| Crystal | Space group | Case | Theory | Average volume per atom [Å³/atom] | experimental value |
|---|---|---|---|---|---|
| Sr₃Ta₂V₂O₁₂ | P4/mmm, No. 123 | - | r2SCAN+U | 12.5 | - |
| YVI₆ | R3̄, No. 148 | - | r2SCAN+rVV10 | 36.4 | - |
| Hg₂Au₇I₁₁ | C2, No. 5 | - | DFT-PBE | 110.1 | - |
| Mn₄NBr₅ | P31m, No. 157 | - | r2SCAN+U+rVV10 | 25.4 | - |
| NaZnAs | P6₃/mmc, No. 194 | - | DFT (r2SCAN) | 21.7 | - |
| OsSi₂P₄ | Cmc2₁, No. 36 | - | DFT (r2SCAN) | 16.4 | - |
| BaPt(CN)₄ | Immm, No. 71 | - | DFT (r2SCAN) | 25.6 | - |
| CsCaSb | P4/nmm | - | DFT-PBE | 44.2 | - |
| ordered Ga₀.₆Al₀.₄As | Imm2, No. 44 | - | DFT (r2SCAN) | 22.8 | - |
| Mn2VPN4 | P21 | - | DFT (r2SCAN) | 11.0 | - |
| YCr(BO₃)₂ | R3̄, No. 148 | - | r2SCAN+U | 10.2 | - |
| MoRhSi | Pnma | no spin | DFT (r2SCAN) | 13.9 | - |
| CdScInS4 | Imma | - | DFT (r2SCAN) | 22.9 | - |
| TaSbO₄F₂ | Ima2, No. 46 | - | DFT (r2SCAN) | 17.9 | - |
| Ba₃TaS₅ | P6₃/mcm, No. 193 | - | r2SCAN+rVV10 | 25.4 | - |
| MnCrF5 | C2/c | - | DFT (r2SCAN) | 12.8 | volume = 12.86 Å³/atom (diffraction) |
| SbAsO₄ | P2₁/c, No. 14 | - | DFT (r2SCAN) | 14.2 | SbAsO4 (P21/m): volume = 14.65 Å³/atom (diffraction) |
| LaRhNH | Pmmm, No. 47 | - | DFT (r2SCAN) | 13.6 | - |
| Ba4NAt4Cl | I222 | - | r2SCAN+rVV10 | 41.8 | - |
| YNi₅ | P6/mmm, No. 191 | - | r2SCAN+rVV10 | 13.1 | volume = 13.58 Å³/atom (diffraction) |
| MgMoO₄ | I4₁/amd, No. 141 | - | DFT (r2SCAN) | 12.5 | MgMoO4 (C2/m): volume = 13.23 Å³/atom (293 K, diffraction) |
| Ca₃La₂Sb₄ | P6₃/mcm, No. 193 | - | r2SCAN+rVV10 | 33.1 | - |
| Li₂V₂O₅(SO₄) | Fmm2, No. 42 | no spin | r2SCAN+U | 13.0 | - |
| La₄Ti₃O₉S₃ | P4/nmm, No. 129 | - | r2SCANh | 16.3 | - |
| MgMn₃Fe₈O₁₆ | P4̄m2, No. 115 | - | r2SCAN+U | 11.0 | - |
| LuFe6Ga6 | Immm | - | DFT (r2SCAN) | 14.0 | - |
| Rb₄Cu₂Mg₅S₈ | P4̄2m, No. 111 | - | DFT (r2SCAN) | 24.2 | - |
| YThCo₄B₄ | P4/mmm, No. 123 | - | DFT (r2SCAN) | 12.2 | - |
| Cu4SiAs2P6 | C2/c | - | hybrid DFT (HSE06) | 17.2 | - |
| SrThBr₆ | Pmma, No. 51 | - | r2SCAN+rVV10 | 29.8 | - |
| KNaAg₂(CO₃)₂ | Cm, No. 8 | - | DFT-PBEsol | 13.7 | - |
| CaRh₃Si₂ | P6/mmm, No. 191 | - | DFT (r2SCAN) | 16.1 | - |